Calculated properties

With PBE, we obtain for C2SiTa [P63mc] a unit-cell edge length a of 3.212 angstrom and a length of lattice vector c of 11.13 angstrom.
Calculations on Li6VCl8 [Fm-3m] with r²SCAN yield a unit-cell edge length a of 10.21 angstrom, a D_calc of 2.347 g/cm3, an average nearest-neighbor distance of 2.519 angstrom and a mean Cl–neighbor distance (5 nearest neighbors) of 2.543 angstrom. Experimentally, it has a = 10.294 Å (powder, X-ray diffraction) and a density of 2.28 g/cm³ (powder).
With r²SCAN, we obtain for a substitutional silver impurity at the platinum site (6-fold site) in BaPt5 [P6/mmm] (10% Ag-doped) a unit-cell edge length a of 5.589 angstrom, a length of lattice vector c of 4.348 angstrom, a doped-site bond distance d_avg, averaged over the 6 nearest neighbours of 2.743 angstrom and a relative change in volume per atom of 1.005 %.
With r²SCAN, we obtain for SnSi3 [P3m1] a unit-cell edge length a of 4.027 angstrom and a length of lattice vector c of 6.682 angstrom.
With PBE, we obtain for As2BiMg6Sb [Fmm2] a unit-cell edge length a of 8.845 angstrom, a b of 9.362 angstrom and a length of lattice vector c of 13.24 angstrom.
Calculations on a nanosheet of ordered W0.5Mo0.5Se2 with PBEsol yield a unit-cell edge length a of 3.242 angstrom, a b of 5.887 angstrom, an average nearest-neighbor distance of 2.529 angstrom, a thickness between the outermost atoms of 3.742 angstrom and a mean Se–neighbor distance (3 nearest neighbors) of 2.554 angstrom.
Calculations on Al2CS [R3m] with PBEsol yield a unit-cell edge length a of 3.433 angstrom, a length of lattice vector c of 18.04 angstrom, a D_calc of 2.653 g/cm3, an average nearest-neighbor distance of 2.034 angstrom and a mean S–neighbor distance (4 nearest neighbors) of 2.373 angstrom.
Calculations on B substituting for C (site 3 of 5) in SiC [P3m1] (20% B) with PBEsol yield a unit-cell edge length a of 3.094 angstrom, a length of lattice vector c of 13.04 angstrom, a doped-site bond distance d_avg, averaged over the 4 nearest neighbours of 2.011 angstrom and a relative change in volume per atom of 4.021 %.
With PBEsol, we obtain for tetragonal HfO3Sr a unit-cell edge length a of 5.698 angstrom, a length of lattice vector c of 8.243 angstrom, a D_calc of 7.796 g/cm3, an average nearest-neighbor distance of 2.167 angstrom and a shortest nearest-neighbor distance of 2.061 angstrom. Measurements on HfO3Sr (perovskite) find a density of 7.74 g/cm³ (from unit-cell volume).
Calculations on C substituting for N (next to 1 Al and 3 Ga) in Ga3AlN3P [P3m1] (1 in 12) with PBEsol yield a unit-cell edge length a of 3.290 angstrom, a length of lattice vector c of 11.11 angstrom, a doped-site bond distance d_avg, averaged over the 4 nearest neighbours of 1.945 angstrom and a relative change in volume per atom of 0.044 %.
Calculations on a substitutional bismuth impurity at the tin site in O6Sc2SnZn [R3] (substituted fraction x = 1/4) with PBEsol yield a unit-cell edge length a of 5.337 angstrom, a length of lattice vector c of 14.30 angstrom, a doped-site bond distance d_avg, averaged over the 6 nearest neighbours of 2.247 angstrom and a relative change in volume per atom of 1.590 %.
Calculations on rhombohedral I3Sb [R-3] with PBE+D3(BJ) yield a unit-cell edge length a of 7.390 angstrom, a length of lattice vector c of 20.48 angstrom, a D_calc of 5.169 g/cm3, an average nearest-neighbor distance of 3.018 angstrom and a mean interlayer distance of 6.826 angstrom. As measured, I3Sb (R-3) has a = 7.505, c = 20.966 Å (rhombohedral, 300 K, hexagonal setting, synchrotron powder XRD) and a density of 4.85 g/cm³ (299 K).